Computed values

| formula | symmetry | system | method | remark | result | measured |
|---|---|---|---|---|---|---|
| trigonal Sc2N | P-3m1 | - | DFT (PBEsol) | - | lowest optical phonon at the zone centre (negative if imaginary) 212.6 cm⁻¹ | - |
| orthorhombic Sr2La2NaLiS2Se4 | Amm2 | - | DFT (PBEsol) | - | mean electron mass 0.55 m_e | - |
| orthorhombic GaIn4P2As3 | Imm2 | ε_biax = +3% in the (001) plane | SevenNet-l3i5+D3(BJ) (machine-learned potential) | - | volume 26.9 Å³/atom | - |
| tetragonal BaSrCu4O4 | I-4m2 | - | DFT (r2SCAN) | - | density 5.771 g/cm³; mean distance to the nearest neighbour 1.976 Å; lattice constant a 5.610 Å; mean distance from Ba to its 6 nearest neighbours 2.742 Å; mean distance from Sr to its 6 nearest neighbours 2.691 Å | - |
| hexagonal rubidium chloride (RbCl) | P63/mmc | - | TPSS | doubtful: it includes the strain energy of another functional's geometry | energy relative to the rocksalt structure 26.51 meV/atom | - |
| cubic Cs2NaInH6 | Fm-3m | at p = 3 GPa | hybrid DFT (HSE06) | - | theoretical smallest direct gap 2.899 eV | - |
| CuAl4 | R-3m | on the lattice of AgAl4 | DFT (PBEsol) | - | resistivity times mean free path, ρλ (along c) 8.607 10⁻¹⁶ Ω m² | - |
| orthorhombic NbMoAgAl5 | Pmm2 | - | MACE-MPA-0 (machine-learned potential) | - | shear modulus (Hill average) 80.86 GPa; Young's modulus (Hill average) 206.9 GPa; Poisson's ratio (Hill average) 0.279; longitudinal speed of sound in a polycrystal 6.748 km/s; transverse speed of sound in a polycrystal 3.735 km/s; elastic Debye temperature 497.3 K | - |
| rhombohedral tin monophosphide (SnP) | R3m | - | rVV10 | - | volume 27.6 Å³/atom | - |
| trigonal SrMgAu2In2 | P-3m1 | - | DFT (PBEsol) | without LO-TO splitting | top optical phonon 191 cm-1 | - |
| SnTe | P63/mmc | - | DFT (LDA) | - | theoretical band gap 0.00 eV | SnTe (NaCl type, Fm-3m): band gap 0.18 eV (300 K) |
| rhombohedral magnesium tin nitride (MgSnN2) | R3m | - | hybrid DFT (HSE06) | - | theoretical band gap 0.72 eV | MgSnN2 (alloy, Fm-3m): band gap 2.3 eV |
| cubic BaThF6 | Fm-3m | - | HISS | - | volume 28.2 Å³/atom | - |
| rhombohedral MgCd4Se2Te3 | R3m | at p = 2 GPa | hybrid DFT (HSE06) | - | theoretical smallest direct gap 1.279 eV | - |
| orthorhombic WNbC2 | Amm2 | - | hybrid DFT (HSE06) | doubtful: it includes the strain energy of another functional's geometry | energy of formation -0.19 eV/atom | - |
| tetragonal Nb3Mn2Pd | P4/mmm | - | SevenNet-0 (machine-learned potential) | - | energy of formation -0.21 eV/atom | - |